Computed values

Ge_Ga in HfTaGaC (P-3m1) (1 in 8) was studied in DFT-r2SCAN, where its lattice constant a equals 3.199 Å, its lattice constant c equals 13.62 Å, its mean distance from the doped site to its 12 nearest neighbours equals 3.018 Å and its change in volume per atom equals -0.250 %. Within DFT-PBEsol, Nb_Ta in TaMo2CrN2 (P4mm) (1 in 4) is found to have a lattice constant a of 3.028 Å, a lattice constant c of 7.568 Å, a mean distance from the doped site to its 5 nearest neighbours of 2.165 Å and a change in volume per atom of 0.046 %. Within r²SCAN+D3(BJ), HfVSnS6 (Cm) is found to have a lattice constant a of 13.23 Å, a lattice constant b of 3.550 Å, a lattice constant c of 8.420 Å, a density of 4.699 g/cm³, a mean distance to the nearest neighbour of 2.444 Å and a β of the conventional cell of 105.0 °. Te_As (next to 2 Ga and 2 In) in InGa5P4As2 (Pm) (1 in 4) was studied in DFT-r2SCAN, where its lattice constant a equals 6.972 Å, its lattice constant b equals 3.969 Å, its lattice constant c equals 9.780 Å, its mean distance from the doped site to its 4 nearest neighbours equals 2.730 Å and its change in volume per atom equals 2.933 %. Within DFT-r2SCAN, MgIrGe (P4/nmm) is found to have a lattice constant a of 4.102 Å and a lattice constant c of 6.111 Å. Within DFT-PBEsol, a (110)-oriented slab of Ta5Mo4Co (about 9 Å thick) is found to have a lattice constant a of 4.500 Å, a lattice constant b of 15.66 Å, a mean distance to the nearest neighbour of 2.644 Å and a height between the outermost atoms of 6.754 Å. Within DFT-r2SCAN, Nb12Al3Sn (Pmmm) is found to have a lattice constant a of 5.217 Å, a lattice constant b of 5.233 Å and a lattice constant c of 10.39 Å. Zn_Co in filled skutterudite Co4SnSb12 (1 in 8) was studied in DFT-r2SCAN, where its lattice constant a equals 9.217 Å, its mean distance from the doped site to its 6 nearest neighbours equals 2.761 Å and its change in volume per atom equals 2.584 %. Within DFT-r2SCAN, Ga4NPAs2 (I-42m) is found to have a lattice constant a of 5.328 Å, a lattice constant c of 10.56 Å, a density of 5.248 g/cm³, a mean distance to the nearest neighbour of 2.162 Å and a shortest distance between two atoms of 2.012 Å. magnesium indium selenide (Fd-3m) was studied in DFT-PBEsol, where its lattice constant a equals 11.29 Å. Within DFT-r2SCAN, Na substituting for K in K2TcF6 (P-3) (1 in 6) is found to have a lattice constant a of 5.714 Å, a lattice constant c of 4.539 Å, a mean distance from the doped site to its 12 nearest neighbours of 2.876 Å and a change in volume per atom of -1.767 %. Within DFT-r2SCAN, Ba2In2O5 (Ima2) is found to have a lattice constant a of 16.71 Å, a lattice constant b of 6.145 Å and a lattice constant c of 5.989 Å. In the lab, it shows a = 16.754, b = 6.105, c = 5.973 Å (diffraction, on the paper's own axes). Ba2MgF6 (P-3m1) was studied in DFT-r2SCAN, where its lattice constant a equals 5.747 Å and its lattice constant c equals 4.491 Å. Within DFT-r2SCAN, Zr_In (site 2 of 6) in In2NP (P3m1) (1 in 18) is found to have a lattice constant a of 3.852 Å, a lattice constant c of 19.13 Å, a mean distance from the doped site to its nearest neighbour of 2.021 Å and a change in volume per atom of 0.735 %. Cs_Ba (8-fold site) in tribarium silicate (I4/mcm) (1 in 12) was studied in DFT-r2SCAN, where its lattice constant a equals 7.302 Å, its lattice constant c equals 11.39 Å, its mean distance from the doped site to its 8 nearest neighbours equals 2.963 Å and its change in volume per atom equals 1.063 %. Within DFT-r2SCAN, Mg_In (site 1 of 5) in In5GaPSb5 (Cm) (1 in 15) is found to have a lattice constant a of 14.90 Å, a lattice constant b of 4.481 Å, a lattice constant c of 12.81 Å, a mean distance from the doped site to its 4 nearest neighbours of 2.798 Å and a change in volume per atom of -0.751 %. CaPdBi (F-43m) was studied in DFT-r2SCAN, where its lattice constant a equals 6.761 Å, its density equals 7.639 g/cm³, its mean distance to the nearest neighbour equals 2.928 Å and its shortest distance between two atoms equals 2.928 Å. Te substituting for Se (site 2 of 2) in La4IrSe2S (P2/m) (1 in 8) was studied in DFT-r2SCAN, where its lattice constant a equals 7.501 Å, its lattice constant b equals 4.206 Å, its lattice constant c equals 7.595 Å, its mean distance from the doped site to its 6 nearest neighbours equals 3.295 Å and its change in volume per atom equals 1.255 %. Within DFT-r2SCAN, Pd10ZnCd (P4/mmm) is found to have a lattice constant a of 2.817 Å, a lattice constant c of 11.47 Å, a density of 11.33 g/cm³, a mean distance to the nearest neighbour of 2.748 Å, a mean distance from Zn to its 12 nearest neighbours of 2.762 Å and a mean distance from Cd to its 12 nearest neighbours of 2.762 Å. Li4CdN2 (C2/m) was studied in DFT-PBEsol, where its lattice constant a equals 6.232 Å, its lattice constant b equals 3.597 Å, its lattice constant c equals 7.119 Å, its density equals 3.660 g/cm³, its mean distance to the nearest neighbour equals 2.042 Å and its mean distance from Cd to its 2 nearest neighbours equals 2.066 Å. Within DFT-PBEsol, a (110) film of Pd3Te (about 14 Å thick) is found to have a lattice constant a of 5.185 Å, a lattice constant b of 14.43 Å, a mean distance to the nearest neighbour of 2.611 Å and a height between the outermost atoms of 12.44 Å. Hf substituting for Ti in Ti2Ni3Si4 (P-3m1) (1 in 8) was studied in DFT-r2SCAN, where its lattice constant a equals 3.812 Å, its lattice constant c equals 10.14 Å, its mean distance from the doped site to its 3 nearest neighbours equals 2.469 Å and its change in volume per atom equals 1.009 %. C_N (3-fold site) in iron tetranitride (P-1) (1 in 28) was studied in DFT-r2SCAN, where its lattice constant a equals 2.932 Å, its lattice constant b equals 3.758 Å, its lattice constant c equals 3.809 Å, its mean distance from the doped site to its 2 nearest neighbours equals 1.346 Å and its change in volume per atom equals 0.546 %. Within DFT-r2SCAN, Ge_As in Ba4As (Pm-3m) (12.5% Ge) (remark: doubtful: differences from other cells or methods may come from unequal k-meshes, smearings or other settings) is found to have a lattice constant a of 6.567 Å and a change in volume per atom of 0.141 %. Ti_V in Sr2VN3 (C2/c) (1 in 4) was studied in DFT-r2SCAN, where its lattice constant a equals 5.735 Å, its lattice constant b equals 11.03 Å, its lattice constant c equals 12.35 Å, its mean distance from the doped site to its 4 nearest neighbours equals 1.903 Å and its change in volume per atom equals 1.429 %. Cu3In (I4/mmm) was studied in DFT-r2SCAN, where its lattice constant a equals 3.845 Å and its lattice constant c equals 7.478 Å. Within DFT-r2SCAN, Bi_Ag in silver thioaluminate (P3m1) (1 in 9) is found to have a lattice constant a of 3.526 Å, a lattice constant c of 7.010 Å, a mean distance from the doped site to its 4 nearest neighbours of 2.993 Å and a change in volume per atom of 2.854 %. Within DFT-r2SCAN, CuAl2Se3I (Cm) is found to have a lattice constant a of 13.19 Å, a lattice constant b of 3.898 Å, a lattice constant c of 7.007 Å and a β of the conventional cell of 99.28 °. Within DFT-r2SCAN, Ge_Al in Sr2FeAlO6 (P4/mmm) (1 in 4) is found to have a lattice constant a of 3.799 Å, a lattice constant c of 7.596 Å, a mean distance from the doped site to its 6 nearest neighbours of 1.900 Å and a change in volume per atom of 0.050 %. S_F in rubidium hexafluorozirconate (P-3m1) (1 in 18) was studied in DFT-HSE06, where its lattice constant a equals 6.418 Å, its lattice constant c equals 5.100 Å, its mean distance from the doped site to its nearest neighbour equals 2.609 Å and its change in volume per atom equals 9.294 %. Within DFT-r2SCAN, CaZn11 (I41/amd) is found to have a lattice constant a of 10.50 Å and a lattice constant c of 6.738 Å. As measured, CaZn11 (I41/amd) has a = 10.699, c = 6.83 Å (quoted from Pearson's crystal database). Within r²SCAN+D3(BJ), NbReS4 (P-1) is found to have a lattice constant a of 6.354 Å, a lattice constant b of 6.560 Å, a lattice constant c of 6.593 Å, a density of 5.932 g/cm³, a mean distance to the nearest neighbour of 2.386 Å and a mean spacing of the layers of 6.045 Å.